Task: estimate the LAK result for Al4Ni3Ag in Cmmm.
Answer: formation energy from the elements -0.4 eV atom⁻¹

Q: What does r2SCAN give for InCu2BTeSe3 in P1?
A: The hole effective mass m_h* harmonically averaged over directions is 0.261 mₑ, the frequency of the highest optical mode at Γ in the computed cell is 522.7 cm⁻¹ and the excess enthalpy over a mechanical mixture of I-4 Cu2InBSe4 and I-4 Cu2InBTe4 is 14.03 meV/atom.

Q: What does HSE06+D3(BJ) give for WSe2 in P6_3mc?
A: The calculated bandgap energy is 1.6 eV.
Measurements on WSe2 (P63/mmc) find a band gap of 1.16 eV (single crystal, indirect, photocurrent spectroscopy).

Task: estimate the r2SCAN result for NiCuRh4La2B2 in I4/mmm.
Answer: frequency of the lowest Γ-point optical mode (negative values denote imaginary frequencies) -28.60 cm⁻¹

Task: estimate the HSE06 result for ZnCd3STe3 in R3m (+1.5% biaxial strain in the (11-20) plane) (remark: without LO-TO splitting).
Answer: ω_max(Γ) 262 cm⁻¹

Q: What does HSE06 give for ordered ZnS0.5Se0.5 in I-42d?
A: The volume per atom is 21 A^3/atom.

Q: What does HISS give for InAgTi2 in P4/mmm?
A: The calculated bandgap energy is 0.0 eV.

Q: What does r2SCAN give for SnZn2S4 in I-4 (remark: without LO-TO splitting)?
A: The ω_max(Γ) is 358 cm⁻¹.

Q: What does r2SCAN give for Zr3Ag in Pm-3n?
A: The bulk resistivity at room temperature is 65 μΩ·cm.

Q: What does LDA give for ordered SnS1.25Se0.75 in P3m1?
A: The volume per atom is 23 A^3/atom.

Task: estimate the MACE-MPA-0+D3(BJ) (machine-learned potential) result for CN in Pnnm (-1% uniaxial strain along [010]).
Answer: frequency of the lowest Γ-point optical mode (negative values denote imaginary frequencies) 282.5 cm⁻¹

Q: What does r2SCAN give for AuAgSr2AsPO8 in Amm2?
A: The volume per atom is 15 A^3/atom.

Task: estimate the HISS result for Co2MnLu2 in Immm (on the lattice of Y2MnCo2) (remark: doubtful: it relaxed to a cell whose proportions differ from the given one's by over 8%).
Answer: calculated bandgap energy 0.0 eV

Task: estimate the PBEsol result for Al2In2P3As in P-4m2 (+3% uniaxial strain along [110], other dimensions held).
Answer: strain energy per atom 6.947 meV/atom and axial stress under uniaxial loading (tensile positive) 3.144 GPa

Q: What does PBEsol give for Cu2MgGeTe4 in I-42m?
A: The volume per atom is 28 A^3/atom.

Task: estimate the PET-OMAD-S (machine-learned potential) result for Ga4S4TeSe in Imm2.
Answer: B_0 27 GPa

Task: estimate the LDA result for SrAu2Sn in R-3m.
Answer: formation energy from the elements -0.6 eV atom⁻¹

Task: estimate the PBEsol result for AuAgMg4Eu2 in Amm2.
Answer: excess enthalpy over a mechanical mixture of Cmcm EuMg2Au and Cmcm EuMg2Ag 1.170 meV/atom, ν_H 0.278, speed of sound (longitudinal, polycrystalline) 3.513 km/s, polycrystalline shear wave velocity 1.949 km/s and Debye temperature from elastic constants 223.7 K

Q: What does PET-MAD-S 1.6 (machine-learned potential) give for IrIn2 in P-62m?
A: The polycrystalline shear modulus in the Voigt-Reuss-Hill approximation is 26.14 GPa, the Young's modulus (Voigt–Reuss–Hill average) is 71.93 GPa, the C11 is 189.1 GPa, the C12 is 113.0 GPa, the C13 is 109.2 GPa and the C33 is 88.19 GPa.

Q: What does r2SCAN give for Sn2OFBr in Cmme (+1.8% shear strain between [010] and [001])?
A: The mean NN distance is 2.417 angstrom, the minimum first-shell distance around Sn is 2.235 angstrom and the first-shell Sn bond distance (max.) is 2.645 angstrom.

Q: What does PBEsol give for Pb2Sb2O7 in C2/m?
A: The mean bond length between the Pb site and its 6 nearest neighbours is 2.515 angstrom.

Q: What does HSE06 give for CoNb2 in I4/mcm (+3% biaxial strain in the (110) plane)?
A: The density of states within about 0.2 eV of the Fermi energy is 0.541 states/eV per atom, the strain energy per atom is 12.63 meV/atom and the mean biaxial stress (tension positive) is 4.305 GPa.

Task: estimate the PBEsol result for ZnBaTe2O7 in Ama2 (-3% biaxial strain in the (001) plane, other dimensions held).
Answer: frequency of the lowest Γ-point optical mode (negative values denote imaginary frequencies) 36.66 cm⁻¹

Task: estimate the r2SCAN+D3(BJ) result for ordered AuBr0.5I0.5 in P-42_1m (-1% uniaxial strain along [110]).
Answer: lattice parameter a 4.229 angstrom, cell length c 13.31 angstrom, theoretical density 8.381 g cm⁻³, mean NN distance 2.521 angstrom, minimum first-shell distance around I 2.614 angstrom and first-shell I bond distance (max.) 2.615 angstrom

Q: What does HSE06 give for CdSnAg2Cl6 in R3?
A: The calculated lowest direct bandgap is 3.901 eV.

Task: estimate the r2SCAN result for CsCl-type RuTi.
Answer: density of states within about 0.2 eV of the Fermi energy 0.232 states/eV per atom and average Fermi velocity 6.942 10⁵ m/s

Task: estimate the HSE06 result for CaSrBa2S4 in P2/m (+1.5% uniaxial strain along [100]).
Answer: volume per atom 29 A^3/atom

Q: What does LDA give for GaTi3 in Pm-3n?
A: The volume per atom is 15 A^3/atom.
Experiment gives GaTi3 (P63/mmc) a volume of 16.54 Å³/atom (diffraction).

Task: estimate the r2SCAN result for Mg4TeO3 in P63mc (remark: doubtful: the cell and its end members may not have kept one structure).
Answer: excess enthalpy over a mechanical mixture of P63mc MgTe and P63mc MgO 240.6 meV/atom

Q: What does TM give for Al3VZr2 in R-3m (+2.4% uniaxial strain along [0001])?
A: The density of states within about 0.2 eV of the Fermi energy is 0.867 states/eV per atom, the near-E_F spin polarization is -6.93 % and the highest spin moment of any atom is 0.709 μ_B.

Q: What does LAK give for Al4Sc3Ge2 in P-62m?
A: The density of states within about 0.2 eV of the Fermi energy is 0.468 states/eV per atom.

Task: estimate the PBEsol result for ordered Ga0.75Al0.25N in I-42m (remark: without LO-TO splitting).
Answer: ω_max(Γ) 704 cm⁻¹